Within GGA-PBE, tetragonal SmPdGa₃ [I4mm, no. 107] is found to have a density of 7.89 g/cm³, an energy above competing phases of 18 meV/atom and a states at Fermi level of 0.41 per eV per atom.
monoclinic Be₇Nb₂MoN₁₀ [Cm, no. 8] was studied in r²SCAN, where its density equals 4.35 g/cm³ and its cohesive energy equals 5.66 eV/atom.
monoclinic Li₄SnO₄ [C2/m, no. 12] was studied in GGA-PBEsol, where its formation energy equals -1.90 eV/atom.
Within r²SCAN, orthorhombic KAgO₂ [Pmmm, no. 47] is found to have a volume of 15.7 Å³/atom.
CuMnSeI [Cc] was studied in r²SCAN, where its density equals 5.09 g/cm³, its energy above competing phases equals 85 meV/atom and its cohesive energy equals 3.25 eV/atom.
Within r2SCAN+rVV10, alpha-TiBr₃ is found to have a theoretical least direct gap of 0.76 eV.
rhombohedral B₂As₄O₉ [R3, no. 146] was studied in HSE, where its theoretical band gap equals 4.88 eV.
Within HSE, trigonal Rb₂In₄O₇ [P3̄1m, no. 162] is found to have a theoretical least direct gap of 3.06 eV.
orthorhombic ErCl₃ [Cmcm, no. 63] was studied in vdW-DF3-opt2, where its density equals 4.96 g/cm³ and its energy above competing phases equals -485 meV/atom. Experiment gives ErCl3 (C2/m) a density of 3.77 g/cm³.
Within r²SCAN, hexagonal Mo₂ZnN [P6̄m2, no. 187] is found to have a density of 8.93 g/cm³, a cohesive energy of 4.57 eV/atom and a states at Fermi level of 0.57 per eV per atom.
Within r²SCAN, BaB2O4 [Imma] is found to have a volume of 11.7 Å³/atom. Experimentally, BaB2O4 (R3c) has a volume of 13.73 Å³/atom (293 K, diffraction).
cubic MnIrBe₂ [Fm3̄m, no. 225] was studied in r²SCAN, where its magnetic moment equals 0.00 μB/atom.
NaSiH3 [R3m] was studied in r²SCAN, where its density equals 1.24 g/cm³, its energy above competing phases equals 67 meV/atom and its cohesive energy equals 2.60 eV/atom.
Within r²SCAN, L10 PtZn is found to have a density of 15.29 g/cm³, an energy above competing phases of -79 meV/atom, a cohesive energy of 4.21 eV/atom and a states at Fermi level of 0.21 per eV per atom.
rhombohedral Cs₂CaYBr₆ [R3m, no. 160] was studied in r2SCAN+rVV10, where its density equals 4.06 g/cm³, its energy above competing phases equals 43 meV/atom and its cohesive energy equals 3.80 eV/atom.
Within r²SCAN, orthorhombic LiMn₂O₃ [Cmc2₁, no. 36] is found to have a volume of 11.5 Å³/atom.